{"formula": "Si2CGe", "sg": "R3m", "xc": "GGA-PBEsol", "volume [Å³/atom]": 15.7}
{"formula": "MnFeCo₂Ni₄ intermetallic", "sg": "Pmm2", "case": "under uniaxial strain of -1% in the [100] direction", "xc": "MEAM (force field)", "volume [Å³/atom]": 11.2}
{"formula": "tungsten molybdenum oxide (WMoO₆)", "sg": "P4cc", "case": "under an applied pressure of 2.5 GPa", "xc": "GGA-PBEsol", "volume [Å³/atom]": 13.0}
{"formula": "VI2", "sg": "P-3m1", "xc": "LDA+U", "volume [Å³/atom]": 30.7}
{"formula": "MnFePd intermetallic", "sg": "P3m1", "xc": "GGA-PBE", "remark": "not the ground state", "volume [Å³/atom]": 14.1}
{"formula": "cubic CsHgCl₃", "sg": "Pm-3m", "case": "under uniaxial strain of +1.5% in the [110] direction", "experiment": "unstrained CsHgCl3 (Pm-3m): volume = 32.20 Å³/atom (diffraction)", "xc": "GGA-PBE", "volume [Å³/atom]": 31.7}
{"formula": "Ge₃Si₃N₈", "sg": "P31c", "case": "+2% isotropic strain within the (0001) plane", "xc": "GGA-PBEsol", "volume [Å³/atom]": 11.7}
{"formula": "PbSn₂SSe₂", "sg": "P-3m1", "case": "-1.2% isotropic strain within the (11-20) plane", "xc": "optB86b-vdW", "volume [Å³/atom]": 26.4}
{"formula": "Al₆As₅Sb", "sg": "P3m1", "case": "+0.5% isotropic strain within the (0001) plane", "xc": "GGA-PBE", "volume [Å³/atom]": 24.8}
{"formula": "silver gold sulfide (AgAuS)", "sg": "Cmcm", "case": "+1.5% isotropic strain within the (001) plane", "xc": "PET-OMat-S+D3(BJ) (machine-learned potential)", "volume [Å³/atom]": 19.9}
{"formula": "barium titanium tantalum oxide (Ba₂TiTaO₆)", "sg": "P4/mmm", "case": "+1.2% isotropic strain within the (100) plane", "xc": "MACE-MPA-0 (machine-learned potential)", "volume [Å³/atom]": 14.0}
{"formula": "PbSnO₂Se", "sg": "I4mm", "case": "under an applied pressure of 3 GPa", "xc": "GGA-PBEsol", "volume [Å³/atom]": 16.7}
{"formula": "Ni3Pd", "sg": "Pmm2", "xc": "PET-OMat-S (machine-learned potential)", "volume [Å³/atom]": 12.1}
{"formula": "Cs2SnBrI5", "sg": "I4mm", "case": "+1.2% biaxial strain in the (001) plane", "xc": "PBE+D3", "volume [Å³/atom]": 45.9}
{"formula": "Mo₂CuCo intermetallic", "sg": "P3m1", "xc": "r²SCAN", "volume [Å³/atom]": 13.8}
{"formula": "SnSi5C3Ge3", "sg": "P3m1", "xc": "GGA-PBE", "volume [Å³/atom]": 15.6}
{"formula": "gamma-Ca2SiO4", "sg": "Pnma", "case": "-1.5% biaxial strain in the (001) plane", "experiment": "unstrained Ca2SiO4 (Pnma): volume = 14.02 Å³/atom (diffraction)", "xc": "GGA-PBEsol", "volume [Å³/atom]": 13.4}
{"formula": "copper tin oxide (CuSnO₂)", "sg": "P4/nmm", "xc": "LDA", "volume [Å³/atom]": 13.5}
{"formula": "γ-Si₃N₄", "case": "-0.8% isotropic strain within the (110) plane", "experiment": "unstrained Si3N4 (P63/m): volume = 10.39 Å³/atom (200 K, diffraction)", "xc": "PET-OMAD-S (machine-learned potential)", "volume [Å³/atom]": 8.2}
{"formula": "niobium molybdenum rhenium sulfide (NbMo₂ReS₈)", "sg": "P-6m2", "case": "-1.5% isotropic strain within the (0001) plane", "xc": "PBE+D3(BJ)", "volume [Å³/atom]": 17.1}
{"formula": "hcp Ag", "case": "-2% isotropic strain within the (0001) plane", "experiment": "unstrained Ag (P63/mmc): volume = 17.81 Å³/atom (diffraction)", "xc": "r²SCAN", "volume [Å³/atom]": 17.0}
{"formula": "Ga₅P₃As₂", "sg": "R3m", "xc": "PET-OMat-S (machine-learned potential)", "volume [Å³/atom]": 22.0}
{"formula": "C15 LaIr₂", "case": "under uniaxial strain of -1.2% in the [110] direction", "experiment": "unstrained LaIr2 (Fd-3m): volume = 18.92 Å³/atom (diffraction)", "xc": "GGA-PBE", "volume [Å³/atom]": 19.2}
{"formula": "cubic BaTiO3", "sg": "Pm-3m", "case": "-2% uniaxial strain along [001]", "experiment": "unstrained BaTiO3 (Pm-3m): volume = 12.86 Å³/atom (diffraction)", "xc": "PET-MAD-S 1.6+D3(BJ) (machine-learned potential)", "volume [Å³/atom]": 12.5}